First-principles data

- δ′-LiAl3, -0.75% uniaxial strain along [111]: PBEsol (remark: without LO-TO splitting) ω_max(Γ) 381 cm⁻¹
- zinc-blende HgSe [F-43m], +1.5% biaxial strain in the (001) plane, other dimensions held: Stillinger-Weber (force field) (remark: without LO-TO splitting) ω_max(Γ) 211 cm⁻¹; vs measured: unstrained HgSe (F-43m): highest zone-centre phonon = 133 cm⁻¹ (90 K, Raman scattering)
- B2 HfRu [Pm-3m], -3% biaxial strain in the (110) plane, other dimensions held: PBEsol (remark: without LO-TO splitting) ω_max(Γ) 204 cm⁻¹
- PtPdGeSi [Pm]: PET-OMat-S (machine-learned potential) (remark: without LO-TO splitting) ω_max(Γ) 369 cm⁻¹
- In2NAs [R3m]: PBEsol (remark: without LO-TO splitting) ω_max(Γ) 468 cm⁻¹
- CuNbP2 [R-3m]: PET-MAD-S 1.6 (machine-learned potential) (remark: doubtful: it relaxed to a cell whose proportions differ from the given one's by over 8%; without LO-TO splitting) ω_max(Γ) 346 cm⁻¹
- Ba2LaFeO6 [Fm-3m]: PET-OMat-S (machine-learned potential) (remark: without LO-TO splitting) ω_max(Γ) 543 cm⁻¹
- wurtzite ZnSe [P63mc], +0.75% biaxial strain in the (0001) plane: PBEsol (remark: without LO-TO splitting) ω_max(Γ) 213 cm⁻¹; vs measured: unstrained ZnSe (zincblende, F-43m): highest zone-centre phonon = 207 cm⁻¹ (Raman scattering)
- TiMoN2 [P63/mmc]: PBEsol (remark: without LO-TO splitting) ω_max(Γ) 625 cm⁻¹
- Li2PbSn [P4/mmm], +3% uniaxial strain along [110]: MACE-MPA-0 (machine-learned potential) (remark: without LO-TO splitting) ω_max(Γ) 270 cm⁻¹
- CaPbHf2O6 [P4/mmm]: SevenNet-l3i5 (machine-learned potential) (remark: without LO-TO splitting) ω_max(Γ) 768 cm⁻¹
- WMoS2Te2 [P-6m2]: rVV10 (remark: without LO-TO splitting) ω_max(Γ) 407 cm⁻¹
- ordered Ge0.5Sn0.5O2 [P21/c], +1.6% biaxial strain in the (001) plane, other dimensions held: PET-MAD-S 1.6 (machine-learned potential) (remark: without LO-TO splitting) ω_max(Γ) 763 cm⁻¹
- ordered Cd0.5Zn0.5S [P3m1], -1% biaxial strain in the (11-20) plane: PBE (remark: without LO-TO splitting) ω_max(Γ) 311 cm⁻¹
- ZrSiS [P4/nmm], +1% biaxial strain in the (001) plane, other dimensions held: LDA (remark: without LO-TO splitting) ω_max(Γ) 347 cm⁻¹; vs measured: unstrained ZrSiS (tetragonal PbFCl-type, P4/nmm): highest zone-centre phonon = 347 cm⁻¹ (single crystal, 300 K, Raman spectroscopy)
- PbSi3C3Sn [P3m1]: PET-OMAD-S (machine-learned potential) (remark: without LO-TO splitting) ω_max(Γ) 833 cm⁻¹
- NiCuZn2 [Pmmm], -2.4% biaxial strain in the (010) plane: PBE (remark: without LO-TO splitting) ω_max(Γ) 229 cm⁻¹
- KLiTa2O6 [R3]: MACE-MPA-0 (machine-learned potential) (remark: without LO-TO splitting) ω_max(Γ) 908 cm⁻¹
- wurtzite LiCl: PBEsol (remark: without LO-TO splitting) ω_max(Γ) 368 cm⁻¹; vs measured: LiCl (Fm-3m): highest zone-centre phonon = 201 cm⁻¹ (film, far-infrared transmission)
- wurtzite MgO [P63mc], +3% biaxial strain in the (11-20) plane: MACE-MPA-0 (machine-learned potential) (remark: without LO-TO splitting) ω_max(Γ) 496 cm⁻¹; vs measured: unstrained MgO (rocksalt, Fm-3m): highest zone-centre phonon = 401 cm⁻¹ (powder, IR absorption)
- Ru2PtNi [Cmmm]: PET-OMat-S (machine-learned potential) (remark: without LO-TO splitting) ω_max(Γ) 231 cm⁻¹
- Cs2FCl [P4/mbm]: SevenNet-0 (machine-learned potential) (remark: without LO-TO splitting) ω_max(Γ) 199 cm⁻¹
- anatase (TiO2): r2SCAN (remark: without LO-TO splitting) ω_max(Γ) 631 cm⁻¹; vs measured: highest zone-centre phonon = 639 cm⁻¹ (anatase, powder, Raman)
- InSb-I: PET-OMat-S (machine-learned potential) (remark: without LO-TO splitting) ω_max(Γ) 161 cm⁻¹; vs measured: highest zone-centre phonon = 179.6 cm⁻¹ (zincblende, 300 K, polarized micro-Raman)